Simulation summary

[DFT (PBE)] RuAl2N3 (Pmmn), (010) surface, 8.3 Å film: work function = 3.86 eV
[PBE+D3(BJ)] 1T-vanadium ditelluride, ultrathin sheet, N = 2 layers: work function = 4.57 eV; vs experimental value: VTe2 (P-3m1): work function 4.7 eV (film, 1 layer, (001) face, 300 K, synchrotron photoemission)
[MACE-MPA-0 (machine-learned potential)] trinickel tetrasulfide (I4_1/amd, No. 141), neutral Ni vacancy (V_Ni) (4-fold site), 28-atom supercell, Ni-rich conditions: formation energy = 1.24 eV
[DFT (PBEsol)] PtCuAl4 (Cmme), (110) surface, 8.9 Å film (remark: doubtful: it includes the strain energy of another functional's geometry): surface energy = 1.32 J/m²
[hybrid DFT (HSE06)] BiSbSTe2, ultrathin sheet (remark: doubtful): ionization energy = 6.26 eV
[DFT (r2SCAN)] Li (Im-3m), neutral H interstitial, 54-atom cell: largest shift of a host atom = 0.342 Å
[RPBE] ordered Zr0.5Ti0.5S (P4mm, No. 99) (remark: doubtful: it includes the strain energy of another functional's geometry): formation energy = -1.21 eV per atom
[PET-OMAD-S (machine-learned potential)] Cu2ZnPbS4 (I-4), (100) surface, 8.3 Å film: surface energy = 0.39 J/m²
[RPBE] GeSi2N4 (R3m, No. 160), neutral antisite Si on the Ge sublattice (Si_Ge) (6-fold site), periodic cell with 28 atoms: calculated widest gap near the Fermi level = 2.942 eV, calculated gap between filled and empty levels = 2.942 eV
[PET-OMat-S (machine-learned potential)] YScAlN3 (C2/m), (100) surface, 14.4 Å film: surface energy = 1.90 J/m²
[DFT-LDA] In3GaSe3S (P3m1), Ge substituting for Ga, 1 in 4 (remark: doubtful: the moment doesn't fit the electron count, so bands are partly filled on this k-mesh): net spin moment of the cell = 0.761 μB, largest spin moment on one atom = 0.098 μB
[r2SCAN+D4] MgS2 (R-3m), (11-20) surface, 21.9 Å film: electron affinity = 3.93 eV
[DFT-LDA] Al3BN4 (P-6m2, No. 187) (remark: doubtful: it relaxed to a cell whose proportions differ from the given one's by over 8%): formation energy = -0.85 eV per atom
[DFT (PBEsol)] AlBN2 (Pm), neutral B vacancy, 32-atom cell: mean outward shift of the defect site's first shell of neighbours = 0.362 Å, largest shift of a host atom = 1.130 Å
[DFT-LDA] Si2CGe (P3m1, No. 156), (11-20) facet, film thickness 8.6 Å: work function = 4.69 eV
[DFT (PBE)] IGZO (R3m, No. 160), neutral O vacancy (V_O) (next to 3 Ga), periodic cell with 28 atoms: mean outward shift of the defect site's first shell of neighbours = -0.083 Å, largest shift of a host atom = 0.099 Å